DFT (LDA) run on TiSn₂O₄ [P4₂/mbc], Ca-on-Sn substitution, substituted fraction x = 1/8 finished: computed widest gap near the Fermi level = 0.733 eV, computed gap between filled and empty levels = 0.733 eV; vs experiment: undoped TiSn2O4 (P42/mbc): band gap = 1.5 eV (powder, surface photovoltage spectroscopy)
MGGAC run on ordered Hg₀.₅Zn₀.₅S [Pm], neutral S interstitial, simulation box of 24 atoms finished: computed widest gap near the Fermi level = 1.253 eV, computed gap between filled and empty levels = 1.253 eV